LAK run on Sr2SnSbP (Cm, monoclinic) finished: calculated band gap = 0.5 eV
HSE06 run on Ga3N2P (Imm2, orthorhombic), (100) surface plane, 10.2 Å thin film finished: calculated band gap = 2.4 eV
LDA run on ZrTiGeSi3 (C2, monoclinic), (100) surface plane, 4.3 Å thin film finished: calculated band gap = 0.0 eV
rev-vdW-DF2 run on HfZr3Se12 (Cm) finished: calculated band gap = 0.4 eV
HSE06 run on NaGaO2 (Pna2_1, orthorhombic) finished: calculated band gap = 4.6 eV
PBEsol run on Sc4C2SSe (P-6m2, hexagonal), (11-20) surface plane, 8.6 Å thin film finished: calculated band gap = 0.2 eV
HSE06 run on Sc3Te4 (C2/m) finished: calculated band gap = 0.0 eV
GAM run on Ti3Nb2Al2 (R-3m, rhombohedral), (0001) surface plane, 6.7 Å thin film finished: calculated band gap = 0.0 eV
PBEsol run on In4GaAs4Sb (Imm2, orthorhombic), (100) surface plane, 8.6 Å thin film finished: calculated band gap = 0.6 eV
HSE06 run on Ca3Mg2In2, (001) surface slab, ~10 Å thick, indexed on the ordered crystal's axes, outermost Ca replaced by Sr finished: calculated band gap = 0.0 eV
PBEsol+DMFT run on Ni8Sb (I4/mmm, tetragonal) finished: calculated band gap = 0.0 eV
r2SCAN run on CaAl2Te4 (I422, tetragonal) finished: calculated band gap = 1.8 eV
HISS+SOC run on MgAu2F8 (C2/m, monoclinic) finished: calculated band gap = 4.9 eV
PBEsol run on PbSnSTe (P2_1/m, monoclinic), (010) surface plane, 6.5 Å thin film finished: calculated band gap = 0.3 eV
HSE06 run on PtCuAl (F-43m, cubic), (110) surface plane, 10.2 Å thin film finished: calculated band gap = 0.0 eV
HSE06 run on AuIn8 (I4/mmm), (101) surface, 8.2 Å film finished: calculated band gap = 0.0 eV
HSE06 run on Hf4SbAsP2 (P-6m2) finished: calculated band gap = 0.0 eV
r²SCAN+rVV10 run on Zr3NbN4 (R-3m, rhombohedral) finished: calculated band gap = 0.0 eV
optPBE-vdW run on CaMgAuAl (C2/m, monoclinic) finished: calculated band gap = 0.0 eV
HSE12 run on YTiGe (I4/mmm, tetragonal), (100) surface plane, 6.0 Å thin film finished: calculated band gap = 0.0 eV
r2SCAN run on CdZn5O6 (Cm) finished: calculated band gap = 0.9 eV
HISS run on NiBi3 (Pnma, orthorhombic) finished: calculated band gap = 0.0 eV; vs measured: band gap 0 eV (a metal, no gap)
TASK run on Ga3As2Sb (P31m, trigonal), (10-10) surface plane, 12.3 Å thin film finished: calculated band gap = 1.6 eV
LDA+SOC run on Sn4Zn4Te3Se5 (Cmm2, orthorhombic) finished: calculated band gap = 0.0 eV